Calculated properties

formula & symmetry & case & theory & remark & result & observed \\
\hline
monoclinic Zn$_{2}$MgO$_{3}$ & Cm, no. 8 & - & r²SCAN & - & computed direct band gap 1.858 eV & Zn2MgO3 (alloy, P63mc): band gap 3.99 eV (film, optical transmission) \\
ferroelectric TaLiO$_{3}$ & - & - & GGA-PBEsol & doubtful & E$_{f}$ -2.8 eV/atom & formation enthalpy -2.935 eV/atom (rhombohedral, powder, 298 K, oxide melt solution calorimetry with thermochemical cycle) \\
rhombohedral TiLa$_{2}$ZnO$_{6}$ & R$\bar{3}$, no. 148 & - & GGA-PBEsol & - & computed band gap 3.0 eV & TiLa2ZnO6 (P21/c): band gap 3.9 eV (powder, diffuse reflectance) \\
AlN & - & on the lattice of GaN & PET-MAD-S 1.6+D3(BJ) (machine-learned potential) & without LO-TO splitting & highest-frequency Γ mode without LO–TO splitting 676 cm-1 & AlN (F-43m): highest zone-centre phonon 646 cm⁻¹ (film, infrared spectroscopic ellipsometry) \\
monoclinic InSc$_{2}$N$_{3}$ & C2/m, no. 12 & +0.75% uniaxial strain along [001] & GGA-PBEsol & - & cell length a 16.59 Å; b 3.206 Å; c lattice constant 5.602 Å; calculated density 5.827 g/cm³; mean nearest-neighbor separation 2.236 Å; shortest In nearest-neighbour distance 2.290 Å & - \\
tetragonal TaFeBa$_{2}$O$_{6}$ & P4/mmm, no. 123 & -1% biaxial strain in the (001) plane & GGA-PBE & not the ground state & average DOS within approximately ±0.2 eV of the Fermi level 0.228 states/eV per atom; spin polarization near E$_{F}$ -58.06 %; maximum site-projected spin moment 3.486 μ_B; energy difference ΔE with respect to the unstrained lattice 2.849 meV/atom; average in-plane normal stress (+ tensile, − compressive) -2.927 GPa & - \\
trigonal Hg$_{2}$SSe & P3m1, no. 156 & +1.5% uniaxial strain along [0001] & Stillinger-Weber (force field) & - & mean atomic volume 27 Å³/atom & - \\
cubic MoTa$_{3}$C$_{4}$ & Pm$\bar{3}$m, no. 221 & - & PET-OMat-S (machine-learned potential) & - & E$_{f}$ -0.4 eV/atom & - \\
tetragonal Ni$_{2}$Pt$_{2}$Co$_{2}$CuMn & P4/mmm, no. 123 & - & r²SCAN & - & average DOS within approximately ±0.4 eV of the Fermi level 0.742 states/eV per atom; spin polarization near E$_{F}$ -48.13 %; maximum site-projected spin moment 3.706 μ_B & - \\
orthorhombic TiLaSi$_{2}$ & Pmn2$_{1}$, no. 31 & +1% biaxial strain in the (001) plane & GGA-PBEsol & - & mean atomic volume 20 Å³/atom & - \\
tetragonal CdZnTe$_{2}$ & P$\bar{4}$m2, no. 115 & - & WC & - & computed band gap 0.7 eV & - \\
tetragonal Sn$_{2}$LaKO$_{6}$ & P4/mmm, no. 123 & - & GGA-PBEsol & - & computed band gap 1.5 eV & - \\
rhombohedral MnVSr$_{3}$O$_{8}$ & R3m, no. 160 & +3% biaxial strain in the (0001) plane & HSE & - & net magnetization 0.2 μB/atom & - \\
tetragonal ZnCo$_{11}$O$_{16}$ & P$\bar{4}$m2, no. 115 & - & r²SCAN & - & net magnetization 0.1 μB/atom & - \\
MoNbSe$_{3}$S & - & nanosheet & GFN1-xTB (tight binding) & - & average DOS within approximately ±0.2 eV of the Fermi level 0.752 states/eV per atom & - \\
Zr2SnO3 & P-6m2 & - & MACE-MPA-0 (machine-learned potential) & doubtful: it relaxed to a cell whose proportions differ from the given one's by over 8% & mean atomic volume 17 Å³/atom & - \\
tetragonal TiZrCa$_{2}$O$_{6}$ & I4/m, no. 87 & - & optB86b-vdW & doubtful & electron effective mass m* 0.97 mₑ & - \\
rhombohedral SrPbF$_{4}$ & R$\bar{3}$m, no. 166 & - & PET-MAD-S 1.6 (machine-learned potential) & - & VRH shear modulus G 29.92 GPa; E$_{VRH}$ 79.13 GPa; elastic constant C$_{11}$ 115.1 GPa; elastic constant C$_{12}$ 54.07 GPa; elastic constant C$_{13}$ 54.75 GPa; elastic constant C$_{33}$ 111.5 GPa & - \\
rhombohedral Al$_{2}$PAs & R3m, no. 160 & -1% uniaxial strain along [1-100] & HSE06@PBE & - & computed direct band gap 2.956 eV & - \\
trigonal SnSi$_{2}$ & P3m1, no. 156 & - & r²SCAN & - & E$_{f}$ 0.2 eV/atom & - \\
orthorhombic Cu$_{3}$AsP$_{2}$Cl$_{2}$ & Fmm2, no. 42 & - & PET-OMAD-S (machine-learned potential) & - & E$_{f}$ -0.1 eV/atom & - \\
tetragonal CrLa$_{2}$O$_{6}$ & I$\bar{4}$2m, no. 121 & -0.5% biaxial strain in the (001) plane & GGA-PBE & - & energy difference ΔE with respect to the unstrained lattice 0.390 meV/atom; average in-plane normal stress (+ tensile, − compressive) -0.622 GPa & - \\
monoclinic Cr$_{2}$Cs$_{4}$S$_{5}$ & Cm, no. 8 & - & DFT-LDA & - & maximum site-projected spin moment 3.166 μ_B & - \\
KH2PO3Se & Cm & - & GGA-PBEsol & - & low-frequency dielectric constant 7 & - \\
rhombohedral NiCo$_{7}$Si$_{8}$ & R3, no. 146 & +1.5% biaxial strain in the (0001) plane & GFN1-xTB (tight binding) & - & energy difference ΔE with respect to the unstrained lattice 4.245 meV/atom; average in-plane normal stress (+ tensile, − compressive) 3.538 GPa & - \\
tetragonal P$_{2}$Pd & I4/mmm, no. 139 & - & vdW-DF-C09 & - & lowest Γ-point phonon frequency excluding acoustic modes (imaginary reported as negative) -229.9 cm-1 & - \\
hexagonal PF$_{5}$ & P6$_{3}$/mmc, no. 194 & +4.5% shear strain between [1-100] and [0001] & PBEsol+D3(BJ) & - & electron effective mass m* 0.88 mₑ & - \\
orthorhombic Ca$_{3}$SO$_{6}$ & Cmcm, no. 63 & at 2 GPa & SevenNet-0 (machine-learned potential) & - & mean atomic volume 16 Å³/atom & - \\
AlFeP2S6 & - & sheet & RPBE+U & - & maximum site-projected spin moment 2.968 μ_B & - \\
MgZrO3 & P4mm & - & r²SCAN & - & mean atomic volume 14 Å³/atom & - \\
1T-TiLiS$_{2}$ & - & - & GGA-PBEsol & - & mean atomic volume 15 Å³/atom & volume 16.03 Å³/atom (diffraction) \\
hexagonal HfC & P6$_{3}$mc, no. 186 & - & GGA-PBE & - & cell length a 3.664 Å; c lattice constant 10.82 Å; calculated density 10.06 g/cm³; mean nearest-neighbor separation 2.160 Å; shortest C nearest-neighbour distance 2.137 Å; distance from C to its farthest first-shell neighbor 2.205 Å & HfC (NaCl type, Fm-3m): density 12.67 g/cm³ (X-ray density) \\